PET-MAD-S 1.6 (machine-learned potential) run on TlF (space group Fm-3m) finished: mean atomic volume = 21.5 Å³/atom; vs lab value: TlF (Pma2): volume 20.52 Å³/atom (diffraction)
PBEsol run on RbMg4As3 (space group P4/mmm) finished: mean atomic volume = 25.6 Å³/atom
PBEsol run on AuAg4 (space group Immm) finished: mean atomic volume = 16.7 Å³/atom
r2SCAN+rVV10 run on FeC4O4 (space group Ibam), -1% uniaxial strain along [100] finished: mean atomic volume = 13.5 Å³/atom
rMS-RPBEl run on Lu3ScSb4 (space group Pm-3m), +3% uniaxial strain along [111] finished: mean atomic volume = 27.5 Å³/atom
PBEsol run on Hf4AlC2Se (space group P-6m2), -0.75% biaxial strain in the (0001) plane finished: mean atomic volume = 15.7 Å³/atom
rev-vdW-DF2 run on SiCl4 (space group I-43m), at 1 GPa finished: mean atomic volume = 28.6 Å³/atom
PET-OMat-S (machine-learned potential) run on Ta2Cr3Cu (space group R-3m) finished: mean atomic volume = 13.7 Å³/atom
r2SCAN run on Ga3Al5PAs7 (space group Pm), +0.8% uniaxial strain along [001] finished: mean atomic volume = 22.6 Å³/atom
PET-OMat-S+D3(BJ) (machine-learned potential) run on Ba2PbZr3O9 (space group C2), +2.4% biaxial strain in the (100) plane finished: mean atomic volume = 15.3 Å³/atom
HSE06+D3(BJ) run on C4N5S3 (space group P-1) finished: mean atomic volume = 13.5 Å³/atom; vs lab value: volume 14.26 Å³/atom (293 K, diffraction)
PBEsol run on rock-salt TlCl (space group Fm-3m), -2% biaxial strain in the (110) plane finished: mean atomic volume = 31.1 Å³/atom; vs lab value: unstrained TlCl (Pm-3m): volume 29.68 Å³/atom (diffraction)
PET-MAD-S 1.6 (machine-learned potential) run on HfNb2MoC4 (space group C2/m), -0.75% uniaxial strain along [001] finished: mean atomic volume = 11.2 Å³/atom
r2SCAN run on ordered Hf0.75Zr0.25O2 (space group R-3m) finished: mean atomic volume = 10.7 Å³/atom
HSE06+D3 run on Al2InGaSe2S2 (space group Cm), Cm order with 0% unlike pairs finished: mean atomic volume = 25.9 Å³/atom
PET-OMat-S (machine-learned potential) run on Ba2PbBi2 (space group Cmc2_1) finished: mean atomic volume = 42.9 Å³/atom
PET-OMat-S (machine-learned potential) run on rutile MoO2 (space group P4_2/mnm), -1.5% biaxial strain in the (110) plane finished: mean atomic volume = 11.7 Å³/atom; vs lab value: unstrained MoO2 (P42/mnm): volume 11.02 Å³/atom (diffraction)
rVV10 run on VTaCTe2 (space group P3m1) finished: mean atomic volume = 19.3 Å³/atom
PET-OMat-S (machine-learned potential) run on Co3Al3Si (space group R-3m) finished: mean atomic volume = 12.7 Å³/atom
r2SCAN run on MgZn5S4Se2 (space group P3m1) finished: mean atomic volume = 21.1 Å³/atom
r2SCAN+rVV10 run on Rb2NaNF6 (space group Fm-3m) finished: mean atomic volume = 13.6 Å³/atom
PET-OMat-S (machine-learned potential) run on Sc4RuRh (space group I422), at 4 GPa finished: mean atomic volume = 19.3 Å³/atom
BEEF-vdW run on Fe6GaTl (space group P4/mmm) finished: mean atomic volume = 13.4 Å³/atom
PET-MAD-S 1.6 (machine-learned potential) run on NbAlF3 (space group Pm-3m) finished: mean atomic volume = 15.5 Å³/atom